PBEsol run on CGe7 in No. 156 finished: ΘD (elastic) = 366.8 K
PET-OMAD-S (machine-learned potential) run on InB3P3Sb in No. 160 finished: formation energy from the elements = 0.1 eV per atom
MEAM (force field) run on CrMn2Ni in No. 225, +2.4% equibiaxial strain in (001) finished: V/N = 12 A^3/atom
r2SCAN run on coesite (silicon(IV) oxide) in No. 15 finished: shortest Si–X distance (X in the first shell) = 1.600 Å, longest Si–neighbour distance in the first coordination sphere = 1.624 Å
MS2 run on Sc2RuNi in Fm-3m finished: computed band-gap energy = 0.0 eV
SCC-DFTB (tight binding) run on hexagonal diamond elemental silicon, shear strain of +3% between the [1-100] and [0001] directions (remark: without LO-TO splitting) finished: highest Γ-point phonon frequency = 509 cm⁻¹ [experimental value: unstrained Si (4-layer polytype, P63/mmc): highest zone-centre phonon 516 cm⁻¹ (powder, Raman at room temperature)]
AM05 run on LaZrCu2Sb2 in No. 164, using the LaZrPd2Sb2 cell parameters finished: computed band-gap energy = 0.0 eV
r2SCAN run on GaAlPAs in No. 160, uniaxial ε_[0001] = -3%, ε⊥ = 0 finished: average distance from each atom to its closest neighbor = 2.359 Å, shortest As–X distance (X in the first shell) = 2.406 Å, longest As–neighbour distance in the first coordination sphere = 2.410 Å
PBEsol run on SrZnInAl2 in Imm2 finished: vL (polycrystal) = 4.787 km/s, aggregate shear-wave velocity VS = 2.916 km/s, ΘD (elastic) = 342.2 K
PBEsol run on Co2Zn2Si in No. 164 finished: lowest zone-center optical phonon frequency (negative if imaginary) = 146.9 cm⁻¹, phonon contribution to the basal-plane electrical resistivity at room temperature = 12.33 μΩ cm, phonon-limited electrical resistivity ρc at room temperature = 24.96 μΩ cm, e-ph coupling constant = 0.229, electron mean free path at room temperature = 8.339 nm
HSE06 run on Nb2MoRu9 in No. 164 finished: formation energy from the elements = -0.1 eV per atom
rev-vdW-DF2 run on Zr3C2 in R-3m, on the lattice of Ta3C2 finished: density of electronic states g(E) within roughly 0.2 eV on either side of the Fermi level = 0.430 states/eV per atom